## marcasite-type RuSb2
vdW-DF3-opt2 results
longitudinal sound velocity: 5.07 km/s
v_T: 3.01 km/s
Debye temperature: 353 K
expt.: Debye temperature = 359 K (single crystal, calorimetric, specific heat)

## Ti3AlC2 in P63/mmc
SCAN results
longitudinal sound velocity: 9.07 km/s
v_T: 5.68 km/s
Debye temperature: 799 K
expt.: longitudinal speed of sound = 8880 m/s (312 MAX phase), transverse speed of sound = 5.44 km/s (polycrystal, ultrasonic pulse-echo), Debye temperature = 760 K (from elastic constants, elastic measurements)

## Si
PBE results
longitudinal sound velocity: 8.68 km/s
v_T: 5.23 km/s
Debye temperature: 627 K
expt.: longitudinal speed of sound = 8433 m/s (diamond structure), transverse speed of sound = 5.32 km/s (298 K, quasi-isotropic), Debye temperature = 645 K (cubic, single crystal)

## heazlewoodite (Ni3S2)
rev-vdW-DF2 results
longitudinal sound velocity: 5.91 km/s
v_T: 3.08 km/s
Debye temperature: 432 K

## B4C in No. 8
LDA results
longitudinal sound velocity: 14.2 km/s
v_T: 8.81 km/s
Debye temperature: 1504 K
expt.: B4C (R-3m): transverse speed of sound = 8900 m/s, or 8.9 km/s (300 K); B4C (rhombohedral, R-3m): longitudinal speed of sound = 13800 m/s, or 13.8 km/s (300 K, nominally B4C), Debye temperature = 1300 K

## zinc-blende HgSe in No. 216
RPBE results
longitudinal sound velocity: 2.74 km/s
v_T: 1.38 km/s
Debye temperature: 142 K
expt.: Debye temperature = 153 K (sphalerite, 0 K)

## tetragonal TlSe
PBEsol results
longitudinal sound velocity: 2.32 km/s
v_T: 1.26 km/s
Debye temperature: 137 K
expt.: Debye temperature = 180 K (tetragonal)

## Ni in Fm-3m
BEEF-vdW results
longitudinal sound velocity: 5.86 km/s
v_T: 3.19 km/s
Debye temperature: 470 K
expt.: longitudinal speed of sound = 5.8 km/s (isotropic material), transverse speed of sound = 3 km/s (approximate), Debye temperature = 450 K (calorimetric, low-temperature limit)

## SrAuSi3 in No. 107
vdW-DF2 results
longitudinal sound velocity: 4.04 km/s
v_T: 2.11 km/s
Debye temperature: 251 K
expt.: Debye temperature = 410 K (polycrystal, calorimetric, low-temperature specific heat)

## zeta-Fe2N-type V2C
revPBE+D3 results
longitudinal sound velocity: 8.62 km/s
v_T: 4.73 km/s
Debye temperature: 719 K
expt.: VC0.5 (alloy, orthorhombic, Pbcn): Debye temperature = 490 K (calorimetric)

## NaCl-type NaI
r²SCAN+D4 results
longitudinal sound velocity: 2.92 km/s
v_T: 1.68 km/s
Debye temperature: 171 K
expt.: longitudinal speed of sound = 2.72 km/s (298 K), transverse speed of sound = 1.518 km/s (NaCl structure, polycrystal, derived from elastic constants and density, VRH average), Debye temperature = 164 K (cubic, single crystal)

## zinc-blende BP in No. 216
AM05 results
longitudinal sound velocity: 11.3 km/s
v_T: 7.39 km/s
Debye temperature: 1064 K
expt.: Debye temperature = 982 K

## hcp Tm
vdW-DF-cx results
longitudinal sound velocity: 3.08 km/s
v_T: 1.83 km/s
Debye temperature: 197 K
expt.: longitudinal speed of sound = 3.009 km/s (293 K), transverse speed of sound = 1.77 km/s, Debye temperature = 200 K (0 K, from elastic constants)

## skutterudite CoSb3
BLYP results
longitudinal sound velocity: 4.40 km/s
v_T: 2.68 km/s
Debye temperature: 300 K
expt.: longitudinal speed of sound = 4.59 km/s, transverse speed of sound = 2.83 km/s (skutterudite, 298 K, 99% dense), Debye temperature = 307 K (skutterudite)

## Rh
AM05 results
longitudinal sound velocity: 6.49 km/s
v_T: 3.73 km/s
Debye temperature: 517 K
expt.: longitudinal speed of sound = 6190 m/s, transverse speed of sound = 3470 m/s, Debye temperature = 480 K (compiled low-temperature limit)

## rock-salt CdO
r²SCAN+D3 results
longitudinal sound velocity: 5.23 km/s
v_T: 2.58 km/s
Debye temperature: 368 K
expt.: Debye temperature = 255 K (NaCl structure, diffraction, neutral-atom scattering factors, X-ray Debye-Waller factors)